Simulation summary

In experiments on YbS (Fm-3m), the formation enthalpy is -97.9 kcal/mol, or -2.12 eV/atom (298 K). At the PBE0 level, rock-salt YbS (Fm-3m) shows a formation energy of -2.30 eV per atom.

According to DFT (PBEsol), K3Ta2AsS11 (Cc) has a formation energy of -0.86 eV per atom.

According to DFT-LDA, vacancy-ordered double perovskite Cs<sub>2</sub>TeBr<sub>6</sub> has a formation energy of -1.11 eV per atom.

Experimentally, MgO (Fm-3m) has a formation enthalpy of -143.9 kcal/mol (rock salt). At the RPBE level, rock-salt MgO shows a formation energy of -2.51 eV per atom.

At the r2SCAN-L level, Cs<sub>5</sub>P<sub>5</sub>Se<sub>12</sub> (P-4) shows a formation energy of -0.70 eV per atom.

When NiTe2 (P-3m1) is measured, the formation enthalpy is -21 kcal/mol, or -0.304 eV/atom (298 K). At the rVV10 level, CdI2-type NiTe<sub>2</sub> shows a formation energy of -0.17 eV per atom.

At the RPBE level, OsGe2 (C2/m) shows a formation energy of -0.04 eV per atom.

In the lab, KH3Se2O6 (Pbcn) shows a formation enthalpy of -1329.1 kJ/mol (polycrystal, 298.15 K, solution calorimetry). At the HSE06+D3 level, KH<sub>3</sub>Se<sub>2</sub>O<sub>6</sub> (Pbcn) shows a formation energy of -1.09 eV per atom.

According to DFT (r2SCAN), CsGdZnTe3 (Cmcm) has a formation energy of -1.31 eV per atom.

At the SCAN level, Sr<sub>4</sub>V<sub>2</sub>O<sub>4</sub>(Se<sub>2</sub>O<sub>5</sub>)(SeO<sub>3</sub>)<sub>4</sub> (Fdd2) shows a formation energy of -1.96 eV per atom.

According to hybrid DFT (HSE06), Li2Pd3B (P4332) has a formation energy of -0.52 eV per atom.

Experiment gives Na2S (Fm-3m) a formation enthalpy of -366.1 kJ/mol (cubic, 298 K). According to PBE+D3, cubic Na<sub>2</sub>S has a formation energy of -1.15 eV per atom.

In experiments on Ni3S2 (R32), the formation enthalpy is -200 kJ/mol (298 K, thermochemical tables). According to rVV10, Ni<sub>3</sub>S<sub>2</sub> (R32) has a formation energy of -0.35 eV per atom.

According to vdW-DF2, Ba<sub>2</sub>InSbSe<sub>5</sub> (Cmc2<sub>1</sub>) has a formation energy of -1.25 eV per atom.

When CoF2 (P42/mnm) is measured, the formation enthalpy is -671.5 kJ/mol (298.15 K). According to vdW-DF3-opt2, rutile-type CoF<sub>2</sub> has a formation energy of -1.79 eV per atom.

Measurements on Pt2Si (I4/mmm) find a formation enthalpy of -213 kJ/mol (298 K). According to RPA, Pt<sub>2</sub>Si (I4/mmm) (on the r2SCAN structure) has a formation energy of -0.66 eV per atom.

Experiment gives Na2W2O7 (Cmce) a formation enthalpy of -574.8 kcal/mol (298 K). At the r2SCAN, corrected for spin-orbit coupling level, Na<sub>2</sub>W<sub>2</sub>O<sub>7</sub> (Cmce) shows a formation energy of -2.33 eV per atom.

At the r2SCAN0 level, CsYZnSe<sub>3</sub> (Cmcm) shows a formation energy of -1.77 eV per atom.

In experiments on Ag8SnSe6 (Pmn21), the formation enthalpy is -320.4 kJ/mol (EMF with Ag4RbI5 solid electrolyte). At the vdW-DF3-opt2 level, orthorhombic Ag<sub>8</sub>SnSe<sub>6</sub> (remark: it relaxed far from the starting structure) shows a formation energy of -0.11 eV per atom.

At the BLYP level, Zn<sub>2</sub>Mo<sub>3</sub>O<sub>8</sub> (P6<sub>3</sub>mc) shows a formation energy of -1.90 eV per atom.

According to DFT (PBE), rhombohedral BiFeO3 (R3c) has a formation energy of -1.21 eV per atom.

According to r2SCAN+rVV10, corrected for spin-orbit coupling, C15 LaPt2 (Fd-3m) has a formation energy of -1.13 eV per atom.

In experiments on Mg3Bi2 (P-3m1), the formation enthalpy is -36.5 kcal/mol. At the MS2 level, α-Mg<sub>3</sub>Bi<sub>2</sub> (P-3m1) shows a formation energy of -0.22 eV per atom.

As measured, FeSO4·H2O (C2/c) has a formation enthalpy of -297.3 kcal/mol for FeSO4(H2O) (szomolnokite). At the r2SCAN+D4 level, kieserite-type FeSO<sub>4</sub>·H<sub>2</sub>O shows a formation energy of -1.39 eV per atom.